DFT results

In$_{4}$AlN$_{2}$Sb$_{3}$ (R3m)
functional: SevenNet-l3i5 (machine-learned potential)
atomic volume: 25.9 Å³/atom

rhombohedral KNbO$_{3}$, +1% biaxial strain in the (11-20) plane
functional: AM05
atomic volume: 13.4 Å³/atom
lab value: unstrained KNbO3 (P4mm): volume 12.98 Å³/atom (diffraction)